According to r²SCAN+U, Ba3Fe4CrO12 (C2) has a volume of 16.3 Å³/atom.
At the r2SCAN level, inverse perovskite Lu₃InN shows a volume of 20.4 Å³/atom. In the lab, it shows a volume of 20.39 Å³/atom (diffraction).
According to PBE, orthorhombic NaCdAs (No. 62) has a volume of 23.4 Å³/atom. Experimentally, it has a volume of 22.71 Å³/atom (diffraction).
According to PBE, rhombohedral GeAs₂Te₄ (No. 166) has a volume of 29.1 Å³/atom.
At the r2SCAN level, trigonal BaHgO₂ (No. 162) shows a volume of 21.5 Å³/atom. Experimentally, BaHgO2 (P6322) has a volume of 20.59 Å³/atom (diffraction).
At the r2SCAN level, orthorhombic NaGaH₄ (No. 63) shows a volume of 11.2 Å³/atom.
According to PBE, zircon-type GdVO₄ has a volume of 14.1 Å³/atom. Measurements on it find a volume of 13.63 Å³/atom (diffraction).
According to r2SCAN, monoclinic KLiP₂O₆ (No. 5) has a volume of 13.7 Å³/atom. As measured, KLiP2O6 (P21/c) has a volume of 13.83 Å³/atom (diffraction).
According to PBE, trigonal BaGaGeH (No. 156) has a volume of 21.7 Å³/atom.
According to r²SCAN+U, rhombohedral MgWMoO₇ (No. 146) has a volume of 19.2 Å³/atom.
At the r2SCAN level, NaLi2LuP2 (P-3m1) shows a volume of 17.2 Å³/atom.
According to PBE, cubic elpasolite Cs₂KCrF₆ has a volume of 19.2 Å³/atom. In the lab, it shows a volume of 18.25 Å³/atom (diffraction).
At the PBE level, monoclinic Rb₄MnSe₃ (No. 9) shows a volume of 44.2 Å³/atom.
According to r²SCAN+rVV10, Ba2SmInSe5 (Cmc21) has a volume of 30.1 Å³/atom. In the lab, Ba2SmInSe5 (Cmc21) shows a volume of 29.67 Å³/atom (153 K, diffraction).
According to PBE, orthorhombic Ta₂N (No. 58) has a volume of 13.4 Å³/atom.
At the PBE level, rock-salt YSe (No. 225) shows a volume of 24.0 Å³/atom. When it is measured, the volume is 23.76 Å³/atom (diffraction).
At the PBE level, Ta3Co (Pnma) shows a volume of 16.6 Å³/atom.
According to PBE, tetragonal UOS (No. 129) has a volume of 16.2 Å³/atom. Measurements on UOS (P4/nmm) find a volume of 16.48 Å³/atom (diffraction).
At the r2SCAN level, rhombohedral CsLaSe₂ (No. 166) shows a volume of 36.5 Å³/atom.
According to PBE, cubic HfIrSi (No. 198) has a volume of 18.1 Å³/atom.
At the r²SCAN+rVV10 level, Rb2AgIrBr6 (P-3m1) shows a volume of 31.1 Å³/atom.
At the PBE level, chalcopyrite CuInS₂ (No. 122) shows a volume of 21.8 Å³/atom. Measurements on it find a volume of 21.22 Å³/atom (diffraction).
At the PBE level, monoclinic V₂Si₂O₇ (No. 12) shows a volume of 10.9 Å³/atom.
According to r²SCAN+rVV10, monoclinic CuSiB₆S₂ (No. 12) has a volume of 11.4 Å³/atom.
At the r2SCAN level, orthorhombic MnCo₃P₂ (No. 31) shows a volume of 11.1 Å³/atom.
At the r2SCAN level, orthorhombic YThPt₂ (No. 38) shows a volume of 23.3 Å³/atom.
At the r²SCAN+rVV10 level, triclinic Ni₅Os₃Ta₄Te₈ (No. 1) shows a volume of 20.4 Å³/atom.
At the r2SCAN level, triclinic YbPSO₇ (No. 1) shows a volume of 15.6 Å³/atom.
According to r²SCAN+rVV10, tetragonal Fe₂OCl₄·4H₂O (No. 111) has a volume of 15.0 Å³/atom.
At the r2SCAN level, Ta2Re2Si (P-3m1) shows a volume of 17.4 Å³/atom.
At the r²SCAN+rVV10 level, CsLuZn3Se5 (R3m) shows a volume of 25.6 Å³/atom.
At the HSEsol level, tetragonal LiCuO₂ (No. 88) shows a volume of 8.9 Å³/atom.